Computed values

With optB88-vdW, we obtain for orthorhombic YLuGe2 [Pmma] ((1+1) SL) (remark: doubtful: the cell isn't fully relaxed) an atomic volume of 22.4 Å^3/atom.
With HSE06, we obtain for orthorhombic VCoSiGe [Pmm2] ((1+1) SL) an atomic volume of 12.6 Å^3/atom.
With r2SCAN, we obtain for monoclinic Sr2La2LiCuS2Te4 [C2/m] ((2+2) SL) an atomic volume of 29.1 Å^3/atom.
With HSE06, we obtain for tetragonal La2Pd4Sb2AsP [P-4m2] ((1+1) SL) an atomic volume of 20.7 Å^3/atom.
With PET-MAD-S 1.6 (machine-learned potential), we obtain for tetragonal Hf4GaGe [P4/nbm] ((1+1) SL) an atomic volume of 19.3 Å^3/atom.
Calculations on monoclinic IrRhSi2 [P21/m] ((1+1) SL) with SG4 yield an atomic volume of 13.7 Å^3/atom.
Calculations on monoclinic Tl2Al2P2SbAs [Pm] ((2+2) SL) with PET-OMat-S+D3(BJ) (machine-learned potential) yield an atomic volume of 26.5 Å^3/atom.
Calculations on simple hexagonal Sn with r²SCAN-L yield an atomic volume of 27.7 Å^3/atom. When Sn (I41/amd) is measured, the volume is 27.05 Å³/atom (diffraction).
Calculations on GdRuPd [Imma] with PBEsol yield an atomic volume of 17.8 Å^3/atom.
With MACE-MPA-0 (machine-learned potential), we obtain for cubic Co2GaGe [Fm-3m] an atomic volume of 11.9 Å^3/atom.
Calculations on delafossite AgAlO2 [R-3m] with r²SCAN+D3(BJ) yield an atomic volume of 10.9 Å^3/atom. Measurements on AgAlO2 (P63/mmc) find a volume of 11.09 Å³/atom (diffraction).
With MACE-MPA-0 (machine-learned potential), we obtain for orthorhombic CrFeIr2 [Pmm2] an atomic volume of 13.1 Å^3/atom.
With MACE-MPA-0 (machine-learned potential), we obtain for Rh6CoNi [Pmma] (2 + 2 superlattice) an atomic volume of 13.6 Å^3/atom.
Calculations on tetragonal LaNiCuSi2 [P4/nmm] with PET-OMat-S (machine-learned potential) yield an atomic volume of 16.6 Å^3/atom.
Calculations on tetragonal W2Pt2AlCu [P4mm] ((1+1) SL) with PBEsol yield an atomic volume of 14.4 Å^3/atom.
Calculations on tetragonal AgCuAuI4 [I-4] with r2SCAN yield an atomic volume of 33.5 Å^3/atom.
Calculations on Hf2ZrTaW4Si4 [Aem2] (2 + 2 superlattice) with PBEsol yield an atomic volume of 15.7 Å^3/atom.
Calculations on tetragonal KNbO3 with WC yield an atomic volume of 12.8 Å^3/atom. Experimentally, it has a volume of 12.98 Å³/atom (diffraction).
Calculations on TiSnS4 [P-4m2] (2 + 2 superlattice) with PET-OMat-S (machine-learned potential) yield an atomic volume of 22.3 Å^3/atom.
Calculations on TaTi [P-3m1] (2 + 2 superlattice) with EAM (force field) yield an atomic volume of 17.8 Å^3/atom.
With PET-OMat-S (machine-learned potential), we obtain for monoclinic Mg2Hg4S4TeSe [Cm] an atomic volume of 27.8 Å^3/atom.
Calculations on MoAsP [Pca21] (2 + 2 superlattice) with r2SCAN yield an atomic volume of 15.9 Å^3/atom.
Calculations on cubic VCo3 [Pm-3m] with vdW-DF3-opt2 yield an atomic volume of 10.5 Å^3/atom. Measurements on VCo3 (P6/mmm) find a volume of 11.21 Å³/atom (diffraction).
With MACE-MPA-0 (machine-learned potential), we obtain for SnPbSb2O4Cl2 [Amm2] an atomic volume of 19.6 Å^3/atom.